Within r²SCAN+D3, rocksalt strontium telluride [Fm-3m] is found to have an orientation-averaged shear modulus G of 23.4 GPa, a Young's modulus of a randomly oriented polycrystal of 57.9 GPa, a Poisson's ratio (polycrystalline average) of 0.236, an elastic tensor component C11 of 88.8 GPa, an elastic tensor component C12 of 10.5 GPa and an elastic tensor component C13 of 10.5 GPa. Within r²SCAN+D3, SbSBr [Pnma] is found to have a ΔEf of -0.52 eV/atom. orthorhombic Ba3ThSe7 [Imm2] was studied in PBE0, where its theoretical direct gap Eg^dir equals 2.58 eV. Measurements on BaCrO4 (Pnma) find a volume of 15.38 Å³/atom (diffraction). Within SCAN, hashemite (barium chromate) is found to have a mean atomic volume of 15.3 Å3/atom. B2 TiCo [Pm-3m] was studied in hybrid DFT (HSE06), where its mean atomic volume equals 13.8 Å3/atom. Cu2CoSnS4 [I-42m] was studied in HSE06+D3 (remark: D3 may have made this false; without LO-TO splitting), where its top zone-centre optical mode equals 375 1/cm. rhombohedral praseodymium aluminate was studied in revTPSS, where its ΔEf equals -3.35 eV/atom. cubic SiP2O7 (silicon pyrophosphate) [Pa-3] was studied in PBE+D3, where its ΔEf equals -2.28 eV/atom. When Cr2GeC (P63/mmc) is measured, the shear modulus is 80 GPa (ultrasound), the Young's modulus is 245 GPa and the Poisson's ratio is 0.29 (211 MAX phase). Within DFT (r2SCAN), chromium germanium carbide MAX phase is found to have an orientation-averaged shear modulus G of 82.6 GPa, a Young's modulus of a randomly oriented polycrystal of 191 GPa, a Poisson's ratio (polycrystalline average) of 0.158, an elastic tensor component C12 of 75.7 GPa, an elastic tensor component C13 of 23.6 GPa and an elastic tensor component C33 of 186 GPa. LuNi [Pnma] was studied in revPBE, where its unit-cell parameter a equals 7.020 Å, its cell length b equals 4.090 Å and its c-axis length equals 5.400 Å. When LiBr (Fm-3m) is measured, the refractive index is 1.78 (rocksalt, single crystal). rocksalt lithium bromide was studied in DFT-LDA (remark: of the electrons alone, at long wavelengths), where its refractive index equals 1.92 and its optical birefringence equals 0.000. When TiS2 (P-3m1) is measured, the volume is 19.14 Å³/atom (diffraction). 1T-titanium(IV) sulfide was studied in HSE06+D3, where its mean atomic volume equals 17.9 Å3/atom. In the lab, KI (Fm-3m) shows a highest zone-centre phonon of 101 cm⁻¹ (film, far-infrared transmission). Within LAK, KI [Fm-3m] (remark: without LO-TO splitting) is found to have a top zone-centre optical mode of 109 1/cm. Measurements on HfPd3 (P63/mmc) find a = 5.593, c = 9.193 Å (D0_24). D024 HfPd3 was studied in DFT (r2SCAN), where its unit-cell parameter a equals 5.625 Å and its c-axis length equals 9.232 Å. Measurements on BaMn2P2 (I4/mmm) find a volume of 21.29 Å³/atom (diffraction). tetragonal BaMn2P2 [I4/mmm] was studied in HSE06+D3, where its mean atomic volume equals 20.9 Å3/atom. monoclinic Na2In2SiS6 [Cc] was studied in vdW-DF2, where its unit-cell parameter a equals 12.470 Å, its cell length b equals 7.854 Å, its c-axis length equals 12.674 Å and its ∠(a, c) equals 109.10 degrees. Within r²SCAN+D3, calcite-type GaBO3 [R-3c] is found to have a theoretical electronic band gap of 5.11 eV. In the lab, CrB2 (P6/mmm) shows an ordered moment of 0.5 μB (hexagonal C32 (AlB2-type), single crystal, for Cr, neutron scattering). Within optB86b-vdW, AlB2-type chromium diboride is found to have a spin moment per Cr atom of 1.17 Bohr magnetons. Within rev-vdW-DF2, WCl4 [C2/m] is found to have a net magnetic moment μ of 0.00 μB/atom. In the lab, ZrO2 (P21/c) shows a bulk modulus of 210 GPa (ZrO2 type, 7-coordinated). Within PET-OMat, Reuss's bound at 300 K, on a structure that the potential relaxed and DFT didn't, monoclinic zirconium dioxide [P2_1/c] is found to have a bulk elastic modulus of 183 GPa. When RhAs3 (Im-3) is measured, the volume is 18.86 Å³/atom (diffraction). skutterudite rhodium triarsenide was studied in SCAN, where its mean atomic volume equals 18.9 Å3/atom. Within revTPSS, K3Cu3Th2S7 [Cmcm] is found to have a unit-cell parameter a of 4.030 Å, a cell length b of 14.380 Å and a c-axis length of 24.418 Å. As measured, KBiSe2 (R-3m) has a volume of 30.22 Å³/atom (298 K, diffraction). beta-KBiSe2 was studied in optB86b-vdW, where its mean atomic volume equals 30.1 Å3/atom. Within revPBE, Ti3GeC2 [P63/mmc] is found to have a ΔEf of -0.82 eV/atom.